In4Te5 in No. 164; r²SCAN+rVV10, harmonic; r2SCAN frequency of the lowest optical mode at Γ (negative values denote imaginary frequencies): 22 cm^-1; r2SCAN maximum zone-center phonon frequency without the nonanalytic correction: 157 cm^-1; ω_min at cell-doubling q-points (r2SCAN, negative if imaginary): 9 cm^-1; largest-magnitude imaginary frequency in the r2SCAN phonon spectrum (shown as negative, 0 if none): 0 cm^-1; highest lattice vibrational frequency from the r2SCAN meta-GGA: 157 cm^-1; r2SCAN phonon frequency averaged over all modes: 92 cm^-1
BeSiP2 in No. 122; r²SCAN, harmonic; r2SCAN frequency of the lowest optical mode at Γ (negative values denote imaginary frequencies): 198 cm^-1; r2SCAN maximum zone-center phonon frequency without the nonanalytic correction: 595 cm^-1; ω_min at cell-doubling q-points (r2SCAN, negative if imaginary): 143 cm^-1; largest-magnitude imaginary frequency in the r2SCAN phonon spectrum (shown as negative, 0 if none): 0 cm^-1; highest lattice vibrational frequency from the r2SCAN meta-GGA: 617 cm^-1; r2SCAN phonon frequency averaged over all modes: 382 cm^-1
HfZr7O12S4 in P2221; r²SCAN, harmonic; r2SCAN frequency of the lowest optical mode at Γ (negative values denote imaginary frequencies): 46 cm^-1; r2SCAN maximum zone-center phonon frequency without the nonanalytic correction: 720 cm^-1; ω_min at cell-doubling q-points (r2SCAN, negative if imaginary): 22 cm^-1; largest-magnitude imaginary frequency in the r2SCAN phonon spectrum (shown as negative, 0 if none): 0 cm^-1; highest lattice vibrational frequency from the r2SCAN meta-GGA: 727 cm^-1; r2SCAN phonon frequency averaged over all modes: 338 cm^-1
Ca3N in No. 167; r²SCAN+rVV10, harmonic; r2SCAN frequency of the lowest optical mode at Γ (negative values denote imaginary frequencies): 81 cm^-1; r2SCAN maximum zone-center phonon frequency without the nonanalytic correction: 554 cm^-1; ω_min at cell-doubling q-points (r2SCAN, negative if imaginary): 30 cm^-1; largest-magnitude imaginary frequency in the r2SCAN phonon spectrum (shown as negative, 0 if none): 0 cm^-1; highest lattice vibrational frequency from the r2SCAN meta-GGA: 554 cm^-1; r2SCAN phonon frequency averaged over all modes: 218 cm^-1
ScAsS3 in P21/m; r²SCAN+rVV10, harmonic; r2SCAN frequency of the lowest optical mode at Γ (negative values denote imaginary frequencies): 68 cm^-1; r2SCAN maximum zone-center phonon frequency without the nonanalytic correction: 365 cm^-1; ω_min at cell-doubling q-points (r2SCAN, negative if imaginary): 21 cm^-1; largest-magnitude imaginary frequency in the r2SCAN phonon spectrum (shown as negative, 0 if none): 0 cm^-1; highest lattice vibrational frequency from the r2SCAN meta-GGA: 377 cm^-1; r2SCAN phonon frequency averaged over all modes: 211 cm^-1
BaMgPt2O6 in No. 162; r²SCAN, harmonic; r2SCAN frequency of the lowest optical mode at Γ (negative values denote imaginary frequencies): 45 cm^-1; r2SCAN maximum zone-center phonon frequency without the nonanalytic correction: 613 cm^-1; ω_min at cell-doubling q-points (r2SCAN, negative if imaginary): 27 cm^-1; largest-magnitude imaginary frequency in the r2SCAN phonon spectrum (shown as negative, 0 if none): 0 cm^-1; highest lattice vibrational frequency from the r2SCAN meta-GGA: 639 cm^-1; r2SCAN phonon frequency averaged over all modes: 370 cm^-1
orthorhombic perovskite calcium manganite; harmonic phonons (r²SCAN, with PBEsol+U's Born charges); r2SCAN frequency of the lowest optical mode at Γ (negative values denote imaginary frequencies): 151 cm^-1; r2SCAN maximum zone-center phonon frequency without the nonanalytic correction: 778 cm^-1; ω_min at cell-doubling q-points (r2SCAN, negative if imaginary): 106 cm^-1; largest-magnitude imaginary frequency in the r2SCAN phonon spectrum (shown as negative, 0 if none): 0 cm^-1; highest lattice vibrational frequency from the r2SCAN meta-GGA: 781 cm^-1; r2SCAN phonon frequency averaged over all modes: 366 cm^-1
Ti2TaS6 in No. 162, at: M; r²SCAN+rVV10, harmonic; r2SCAN frequency of the lowest optical mode at Γ (negative values denote imaginary frequencies): 86 cm^-1; r2SCAN maximum zone-center phonon frequency without the nonanalytic correction: 393 cm^-1; ω_min at cell-doubling q-points (r2SCAN, negative if imaginary): 32 cm^-1; largest-magnitude imaginary frequency in the r2SCAN phonon spectrum (shown as negative, 0 if none): 0 cm^-1; highest lattice vibrational frequency from the r2SCAN meta-GGA: 410 cm^-1; r2SCAN phonon frequency averaged over all modes: 236 cm^-1
CoSc3O6 in R-3; r²SCAN, harmonic; r2SCAN frequency of the lowest optical mode at Γ (negative values denote imaginary frequencies): 177 cm^-1; r2SCAN maximum zone-center phonon frequency without the nonanalytic correction: 684 cm^-1; ω_min at cell-doubling q-points (r2SCAN, negative if imaginary): 107 cm^-1; largest-magnitude imaginary frequency in the r2SCAN phonon spectrum (shown as negative, 0 if none): 0 cm^-1; highest lattice vibrational frequency from the r2SCAN meta-GGA: 722 cm^-1; r2SCAN phonon frequency averaged over all modes: 396 cm^-1
vanadium disulfide in No. 194; r²SCAN+rVV10, harmonic (remark: relaxed again to a volume 9% larger than its try's); r2SCAN frequency of the lowest optical mode at Γ (negative values denote imaginary frequencies): 31 cm^-1; r2SCAN maximum zone-center phonon frequency without the nonanalytic correction: 446 cm^-1; ω_min at cell-doubling q-points (r2SCAN, negative if imaginary): 21 cm^-1; largest-magnitude imaginary frequency in the r2SCAN phonon spectrum (shown as negative, 0 if none): 0 cm^-1; highest lattice vibrational frequency from the r2SCAN meta-GGA: 446 cm^-1; r2SCAN phonon frequency averaged over all modes: 275 cm^-1; vs experiment: VS2 (P-3m1): highest zone-centre phonon 390 cm⁻¹ (powder, 5 K, far-infrared absorption in a CsI pellet)
Ga2Al2Hf3Sn2O16 in C2/m; r²SCAN, harmonic; r2SCAN frequency of the lowest optical mode at Γ (negative values denote imaginary frequencies): 62 cm^-1; r2SCAN maximum zone-center phonon frequency without the nonanalytic correction: 799 cm^-1; ω_min at cell-doubling q-points (r2SCAN, negative if imaginary): 35 cm^-1; largest-magnitude imaginary frequency in the r2SCAN phonon spectrum (shown as negative, 0 if none): 0 cm^-1; highest lattice vibrational frequency from the r2SCAN meta-GGA: 801 cm^-1; r2SCAN phonon frequency averaged over all modes: 390 cm^-1
TaNiGa in No. 216, element: Ni; r²SCAN, harmonic; r2SCAN frequency of the lowest optical mode at Γ (negative values denote imaginary frequencies): 203 cm^-1; r2SCAN maximum zone-center phonon frequency without the nonanalytic correction: 274 cm^-1; ω_min at cell-doubling q-points (r2SCAN, negative if imaginary): 113 cm^-1; largest-magnitude imaginary frequency in the r2SCAN phonon spectrum (shown as negative, 0 if none): 0 cm^-1; highest lattice vibrational frequency from the r2SCAN meta-GGA: 305 cm^-1; r2SCAN phonon frequency averaged over all modes: 196 cm^-1
CuMg2ScTe4 in No. 121, element: Cu; r²SCAN+rVV10, harmonic; r2SCAN frequency of the lowest optical mode at Γ (negative values denote imaginary frequencies): 52 cm^-1; r2SCAN maximum zone-center phonon frequency without the nonanalytic correction: 269 cm^-1; ω_min at cell-doubling q-points (r2SCAN, negative if imaginary): 31 cm^-1; largest-magnitude imaginary frequency in the r2SCAN phonon spectrum (shown as negative, 0 if none): 0 cm^-1; highest lattice vibrational frequency from the r2SCAN meta-GGA: 292 cm^-1; r2SCAN phonon frequency averaged over all modes: 144 cm^-1
Ta4ReSi3 in No. 140; r²SCAN, harmonic; r2SCAN frequency of the lowest optical mode at Γ (negative values denote imaginary frequencies): -37 cm^-1; r2SCAN maximum zone-center phonon frequency without the nonanalytic correction: 481 cm^-1; ω_min at cell-doubling q-points (r2SCAN, negative if imaginary): -68 cm^-1; largest-magnitude imaginary frequency in the r2SCAN phonon spectrum (shown as negative, 0 if none): -68 cm^-1; highest lattice vibrational frequency from the r2SCAN meta-GGA: 481 cm^-1
silver in No. 63; r²SCAN, harmonic; r2SCAN frequency of the lowest optical mode at Γ (negative values denote imaginary frequencies): -39 cm^-1; r2SCAN maximum zone-center phonon frequency without the nonanalytic correction: 175 cm^-1; ω_min at cell-doubling q-points (r2SCAN, negative if imaginary): -39 cm^-1; largest-magnitude imaginary frequency in the r2SCAN phonon spectrum (shown as negative, 0 if none): -39 cm^-1; highest lattice vibrational frequency from the r2SCAN meta-GGA: 175 cm^-1
AgScS2 in No. 164, element: Ag; r²SCAN+rVV10, harmonic; r2SCAN frequency of the lowest optical mode at Γ (negative values denote imaginary frequencies): 49 cm^-1; r2SCAN maximum zone-center phonon frequency without the nonanalytic correction: 326 cm^-1; ω_min at cell-doubling q-points (r2SCAN, negative if imaginary): 33 cm^-1; largest-magnitude imaginary frequency in the r2SCAN phonon spectrum (shown as negative, 0 if none): 0 cm^-1; highest lattice vibrational frequency from the r2SCAN meta-GGA: 383 cm^-1; r2SCAN phonon frequency averaged over all modes: 184 cm^-1